Computed values

Formula	Space group	Case	Method	Remark	Result	experimental value
CuInBr4	C2/m	-	optB88-vdW	-	calculated min. direct gap 0.363 eV	-
CO₂ phase III	-	+2.25% biaxial strain in the (010) plane, other dimensions held	HSE06+D3	-	calculated min. direct gap 8.712 eV; E(ε) − E(0) -0.256 meV atom⁻¹; mean in-plane stress σ∥ (positive = tensile) 0.314 GPa	-
BaCaZrTiO₆	P4mm	-	AM05	-	calculated min. direct gap 2.065 eV	-
AgHg₂ScSe₂S₂	P1	-	DFT (PBEsol)	-	calculated min. direct gap 0.968 eV	-
Cu₃Sc₃SiSe₈	P4̄	-	LC-ωPBE	-	calculated min. direct gap 7.734 eV	-
C₃H₃IO₂	Cmce	-	HSE06+D3(BJ)	-	calculated min. direct gap 3.768 eV	-
Ge₁₀H₁₆O₅	P1	at 2 GPa	DD-r2SCANH	-	calculated min. direct gap 5.076 eV	-
C6Cl4O2	P21/c	+1.5% biaxial strain in the (001) plane	SCAN0	-	calculated min. direct gap 3.521 eV	-
Zn₂AlNS₂	Cmc2₁	-	DFT (PBEsol)	-	calculated min. direct gap 2.402 eV	-
Mo₂S₂SeTe	-	free-standing 2D crystal, +1.6% biaxial strain in its plane	GW (G0W0 from r2SCAN)	-	calculated min. direct gap 2.087 eV	-
InAlPAs	Pmm2	-	GW (G0W0 from HSE06)	-	calculated min. direct gap 2.127 eV	-
Ba₂Pb₄HfO₈	I4/mmm	at 6 GPa	vdW-DF-cx	-	calculated min. direct gap 0.973 eV	-
RbCl	Fm3̄m	on the lattice of KCl	DFT (PBEsol)	-	calculated min. direct gap 5.337 eV	unstrained RbCl (NaCl type, Fm-3m): band gap 8.2 eV
GeC	P6₃/mmc	-2.4% uniaxial strain along [0001]	hybrid DFT (HSE06)	-	calculated min. direct gap 1.037 eV	-
MgIn₂S₄	P6₃mc	-1% uniaxial strain along [1-100]	r2SCAN+D3(BJ)	-	calculated min. direct gap 0.947 eV	-
C4HN5	P21/c	+0.8% biaxial strain in the (010) plane	HSE06+D3(BJ)	-	calculated min. direct gap 5.199 eV	-
Rb₂ZnSnTe₄	I4̄2m	-1.5% uniaxial strain along [001], other dimensions held	hybrid DFT (HSE06)	-	calculated min. direct gap 1.923 eV; direction-averaged hole mass mh (harmonic mean) 0.675 m_e; E(ε) − E(0) 1.344 meV atom⁻¹; uniaxial normal stress (compression negative) -0.745 GPa	-
YAP (YAlO₃)	-	+1% biaxial strain in the (001) plane, other dimensions held	DFT (r2SCAN)	-	calculated min. direct gap 6.277 eV	-
ferrocene (C₁₀H₁₀Fe)	P2₁/c	at 3 GPa	HSEsol	-	calculated min. direct gap 4.900 eV	-
Li₂ZnTi₃O₈	P2₁3	+0.8% biaxial strain in the (001) plane	DFT (r2SCAN)	-	calculated min. direct gap 3.667 eV	-
C₆H₁₁NSe₅	P1	at 2 GPa	TPSSh	-	calculated min. direct gap 2.122 eV	-
B-Ta₂O₅	-	+2.25% uniaxial strain along [100]	GW (G0W0 from r2SCAN)	-	calculated min. direct gap 4.719 eV	unstrained Ta2O5 (Amm2): band gap 4.0 eV (powder, diffuse reflectance)
SrAlGeH	P3m1	+2% biaxial strain in the (10-10) plane	HSE06@PBE	-	calculated min. direct gap 1.598 eV	-
BaSrSeTe	R3m	-	TASK	-	calculated min. direct gap 3.581 eV	-
Rb₂NaNF₆	Fm3̄m	-	SCAN+rVV10	-	calculated min. direct gap 3.289 eV	-
HfSiC₂	R3m	+2.25% uniaxial strain along [0001]	DFT (PBEsol)	-	calculated min. direct gap 0.829 eV	-
BaAg₂SnSe₃Te	P1	-2% biaxial strain in the (001) plane	DFT (PBEsol)	doubtful: the gap is so narrow that the bands may be crossed or inverted	calculated min. direct gap 0.102 eV	-
C₃H₉ClSi	P2₁/m	+2% biaxial strain in the (100) plane	SG4	-	calculated min. direct gap 5.952 eV	-
MnGeO₂	Cmc2₁	+2% biaxial strain in the (010) plane, other dimensions held	rev-vdW-DF2	-	calculated min. direct gap 0.773 eV	-
WS₂	P6̄m2	at 2 GPa	HSE06+D3	-	calculated min. direct gap 2.408 eV	WS2 (P63/mmc) at ambient pressure: smallest direct gap 2.0 eV (300 K, A exciton transition energy, exciton binding not added)
AgCd₂GaSe₄	Cm	-	HSEsol	-	calculated min. direct gap 0.551 eV	AgCd2GaSe4 (Pmn21): band gap 1.7 eV (293 K, optical absorption edge)
Ba₃SrNb₂O₉	P6₃/mmc	-	PBE0@PBE	-	calculated min. direct gap 6.042 eV	-